We ran r2SCAN+rVV10 on Dy2CdTe4 (space group Fd-3m) and found that its formation enthalpy is -1.32 eV/atom.

When tetragonal Ga4 Sb2 Sn1 Te1 (space group I-42m) is calculated with AMSET without the carriers' screening of phonons (r2SCAN's bands fitted to HSE06's, with spin-orbit coupling), the electron POP scattering rate at 600 K (undoped crystal) is 8.4 per ps.

We ran r2SCAN on Cd2Ge2AsP3 (space group C2) and found that its crystal density is 4.83 g/cm3, its energy above the convex hull of competing phases is 3 meV/atom and its E_coh is 3.03 eV/atom.

When Cr3TiN4 (space group Pm-3m) is calculated with r2SCAN, the C* is 2, the color coordinate L* is 67, the CIELAB a* is -2, the b* color value (+ yellow, − blue) is 0.0, the lowest principal plasma energy is 4.06 eV and the ratio of the second-largest to the largest principal plasma energy is 1.

When SrIn2O4 (space group Pnma) is calculated with r2SCAN+rVV10, the electron DOS mass is 0.27 m_0, the density of states effective mass of holes mdh is 15.50 m_0, the minimum energy separation to the next conduction band for states near the CBM is 1.60 eV, the smallest principal value of the conduction-band effective mass tensor is 0.25 m_0, the largest principal value of the conduction-band effective mass tensor is 0.30 m_0 and the absolute CBM offset between spin channels is 0.00 eV.

When cubic bismuth rhodium telluride (BiRhTe) (space group P213) is calculated with phonons at Γ and the response to a field (r2SCAN+rVV10), the zero-frequency dielectric constant ε(0) given to AMSET is 40.7 and the effective phonon energy for polar optical scattering is 20 meV.

We ran r2SCAN on ScAsTe (space group P4/nmm) and found that its bulk modulus B0 is 67 GPa.

When TiW3N4 (space group Pm-3m) is calculated with r2SCAN, the formation enthalpy is -0.28 eV/atom.

When monoclinic Cd(C6H6PO2)Cl·H2O (space group C2/c) is calculated with DD-r2SCANH with spin-orbit coupling, the computed VBM–CBM gap is 6.23 eV.

When triclinic Ca1 Fe1 La1 O6 Sb1 (space group P1) is calculated with r2SCAN+U, the crystal density is 5.94 g/cm3 and the energy above the convex hull of competing phases is 21 meV/atom.

When tetragonal yttrium iron germanide (YFe2Ge2) (space group I4/mmm) is calculated with r2SCAN, the formation enthalpy is -0.48 eV/atom.

When rhombohedral nickel palladium silicide (Ni2PdSi4) (space group R-3m) is calculated with r2SCAN, the mean atomic volume is 13.6 Å³ per atom.

We ran r2SCAN+U on tetragonal titanium vanadium oxide (TiV2O6) (space group P42/mnm) and found that its highest magnetic moment on any atom is 0.83 μ_B, its μ0M is 0.26 T and its energetic preference for ferromagnetism over the lowest-lying alternative ordering is 5 meV per magnetic atom.

We ran Boltzmann equation in the hybrid HSE06 on trigonal Ga1 O3 Si1 (space group P-31m) (temperature: 300) and found that its average lattice thermal conductivity at 300 K from the Boltzmann transport equation (HSE06) is 44.09 W/m-K, its LTC in the most thermally resistive direction at 300 K from the phonon Boltzmann equation at the HSE06 level is 30.78 W/m-K, its highest-to-lowest directional ratio of lattice thermal conductivity κl at 300 K obtained by solving the BTE with HSE06 is 1.65 and its average phonon broadening relative to mode frequency at 300 K from the BTE with the HSE06 hybrid functional is 0.71 %.

When enargite-type Cu3PS4 is calculated with r2SCAN+D4, the mean atomic volume is 16.9 Å³ per atom. When it is measured, the volume is 17.52 Å³/atom (diffraction).

We ran r2SCAN on tetragonal MgFe4 intermetallic (space group I4/m) and found that its crystal density is 6.28 g/cm3, its energy above the convex hull of competing phases is 152 meV/atom, its E_coh is 3.92 eV/atom and its Fermi-level density of states is 0.71 per eV per atom.